Within r2SCAN+D3(BJ), a sheet of 1T-vanadium ditelluride (P-3m1, #164) (4-layer slab) is found to have a cleaving energy of 0.5 J/m^2.

Sb substituting for Te (Sb_Te) (site 4 of 7) in ordered W0.25Mo0.75Se0.25Te1.75 (P3m1, #156) (14.3% Sb-doped) was studied in rVV10 (remark: doubtful), where its M_tot per cell equals 0.337 Bohr magnetons and its highest spin magnetic moment among all atomic sites equals 0.200 Bohr magnetons.

Within HSE06@PBE, the (010) surface of GaAlAsSb (Cm) (8.4 Å film) is found to have an electron affinity χ of 3.7 eV.

Within HSE06@PBE, a (0001) slab of alpha-quartz silicon dioxide (P3221, #154) (11.0 Å slab) is found to have an electron affinity χ of 4.2 eV. Experimentally, SiO2 (phase not stated) has an electron affinity of 0.9 eV.

Within PET-MAD-S 1.6+D3(BJ) (machine-learned potential), SrCaSbI (P4/mmm, #123) is found to have a frequency of the lowest Γ-point optical mode (negative values denote imaginary frequencies) of 48.38 cm^-1.

Within LDA, P substituting for Se in MoSeTe (P-6m2) (1 in 8) (remark: doubtful: it includes the strain energy of another functional's geometry) is found to have a substitutional energy of 1.0 eV.

Within GGA-PBE, CaAl2Ge2 (P-3m1, #164) is found to have an a of 4.214 angstrom, a lattice parameter c of 7.171 angstrom, a density ρ of 3.604 g cm⁻³, an average nearest-neighbour interatomic distance of 2.663 angstrom and a shortest interatomic distance of 2.564 angstrom. When it is measured, a = 4.176, c = 7.177 Å (293 K, diffraction).

As substituting for Si (As_Si) (next to 2 Mo, 5 Si and 3 W) in ordered W0.5Mo0.5Si2 (P21/m, #11) (1/16 substitution) was studied in PET-OMAD-S (machine-learned potential), where its substitutional energy equals 1.0 eV.